Calculated properties

compound & symmetry & case & observed & theory & remark & result \\
\hline
KNaNb2O6 & Pm & - & - & DD-RSH-CAM & - & calculated widest gap near the Fermi level 4.417 eV; calculated gap between filled and empty levels 4.417 eV \\
Sr$_{4}$As$_{2}$ClBr & P2/m & - & - & v2-sregTM & doubtful & mean electron effective mass 0.31 m_e \\
RbKSb₂S₄ & No. 5 & (100) face, 11.4-Å-thick slab & - & DFT-r2SCAN & - & ionization energy 4.97 eV \\
Fr$_{2}$Pd$_{3}$Te$_{4}$ & Fmmm & - & - & r²SCAN+SOC & - & calculated band gap 0.83 eV \\
Sc$_{3}$Hf$_{2}$ZrN$_{6}$ & C2/m & Sc$_\text{Hf}^{×}$, cell size N$_{atoms}$ = 36 & - & r²SCAN+SOC & - & density of states within about 0.4 eV of the Fermi level 0.213 states/eV per atom \\
Zr3Mn3Ge2Si & P-62m & (10-10) surface, 11.3 Å film & - & HSEsol & - & density of states within about 0.2 eV of the Fermi level 0.286 states/eV per atom; spin polarisation near the Fermi level -21.03 %; largest spin moment on one atom 3.791 μB \\
CsGaS$_{3}$ & P2$_{1}$/c & - & optical gap = 2.78 eV (at an unstated temperature, by diffuse reflectance spectroscopy, on a powder) & GW (G₀W₀@r²SCAN) & - & calculated widest gap near the Fermi level 4.706 eV; calculated gap between filled and empty levels 4.706 eV \\
(010) Ba$_{2}$In$_{2}$Bi$_{2}$P surface & C2/m & t$_{film}$ = 4.3 Å & - & DFT-HSE06 & - & density of states within about 0.2 eV of the Fermi level 0.511 states/eV per atom \\
(101) CaY$_{4}$Pt$_{5}$ surface & P4/mmm & t$_{film}$ = 13.5 Å & - & SOGGA & doubtful: it includes the strain energy of another functional's geometry & surface energy 1.66 J/m2 \\
Ru & R-3m & - & - & DFT-PBEsol & - & density of states within about 0.4 eV of the Fermi level 0.875 states/eV per atom \\
Ca$_{2}$In & Pnma & - & volume = 32.53 Å³/atom (diffraction) & DFT-PBEsol & - & volume 30.8 Å³/atom \\
(010) Na$_{4}$GaI$_{5}$ surface & C2/m & t$_{film}$ = 9.1 Å & - & DFT-HSE06 & - & calculated band gap 3.79 eV \\
inverse Heusler Mn$_{2}$CoGe & - & - & - & DFT-PBEsol & doubtful & density of states within about 0.4 eV of the Fermi level 0.781 states/eV per atom; spin polarisation near the Fermi level 64.11 %; largest spin moment on one atom 2.651 μB \\
BeAg2SnS4 & I-42m & - & - & DFT-r2SCAN & - & formation energy -0.53 eV/atom \\
Al4CO4 & Cmc21 & Co substituting for Al (site 3 of 3), 1 in 16 & - & r²SCAN+rVV10 & - & net spin moment of the cell 4 μB; largest spin moment on one atom 2.736 μB \\
(010) CaTi$_{2}$N$_{3}$ surface & Immm & t$_{film}$ = 8.3 Å & - & DFT (LDA) & doubtful: it includes the strain energy of another functional's geometry & surface energy 1.56 J/m2 \\
ZrS$_{2}$ & R-3m & - & - & r²SCAN+D3(BJ)-ATM & - & hole mass (harmonic mean over directions) 0.808 m_e \\
(100) BaAg$_{2}$HfSe$_{4}$ surface & I222 & t$_{film}$ = 10.0 Å & - & SCAN & - & ionization energy 5.78 eV \\
MnAl & Pm-3m & - & MnAl (τ, P4/mmm): ordered moment = 1.94 μB (for Mn) & DFT-r2SCAN & - & density of states within about 0.4 eV of the Fermi level 0.511 states/eV per atom; spin polarisation near the Fermi level -37.23 %; largest spin moment on one atom 3.327 μB \\
Rb$_{2}$Na$_{2}$Pb$_{4}$SbAs$_{3}$ & Cm & - & - & DFT-r2SCAN & - & bulk modulus 23 GPa \\
Ti$_{8}$CN$_{4}$ & R-3m & Va$_\text{Ti}^{×}$ (3-fold site), 26-site supercell, all Δμ = 0 relative to the elemental phases & - & AM05 & doubtful: it includes the strain energy of another functional's geometry & formation energy 3.20 eV \\
ZrAgAl & I4mm & - & - & EAM (force field) & - & shear modulus (Hill average) 16.63 GPa; Young's modulus (Hill average) 46.74 GPa; elastic constant C11 109.8 GPa; elastic constant C12 65.77 GPa; elastic constant C13 79.57 GPa; elastic constant C33 81.36 GPa \\
VO$_{3}$ & C2/m & Cl$_\text{O}$ (site 4 of 6), site fraction 1/24 & - & rVV10 & - & substitution energy 2.80 eV \\
(010) YInSe$_{3}$ surface & P2$_{1}$/m & t$_{film}$ = 6.2 Å & - & DFT-r2SCAN & - & calculated smallest direct gap 1.854 eV \\
Bi$_{2}$SSe$_{2}$ & - & free-standing 2D crystal & - & WC & doubtful & ionization energy 6.23 eV \\
Mo$_{2}$N & Pmmn & Va$_\text{N}^{×}$, in the nitrogen-rich limit, using a cell of 24 atoms & - & DFT-PBEsol & - & formation energy 1.79 eV \\
(11-20) BaGaSnH surface & P3m1 & t$_{film}$ = 9.0 Å & - & DFT-r2SCAN & - & ionization energy 3.90 eV \\
ScInMn$_{2}$O$_{6}$ & R3 & Ge$_\text{In}$, site fraction 1/4 & - & GAM & - & net spin moment of the cell 33 μB; largest spin moment on one atom 4.387 μB \\
SnGeBi4Se8 & Cm & sheet, 2 layers & - & vdW-DF2 & doubtful: the k-mesh, or the interpolation on it, may be too coarse & work function 6.22 eV \\
(110) GaGe$_{2}$Sb surface & I-42d & t$_{film}$ = 4.2 Å & - & r²SCAN+SOC & doubtful: it includes the strain energy of another functional's geometry & surface energy 0.73 J/m2 \\
In$_{2}$SSe$_{2}$ & - & free-standing 2D crystal & - & HISS & - & calculated widest gap near the Fermi level 2.827 eV; calculated gap between filled and empty levels 2.827 eV \\
Cd$_{3}$SbBr$_{3}$ & Pm & Hg$_\text{Cd}$ (site 1 of 3), site fraction 1/12 & - & DFT-HSE06 & - & calculated widest gap near the Fermi level 1.336 eV; calculated gap between filled and empty levels 1.336 eV \\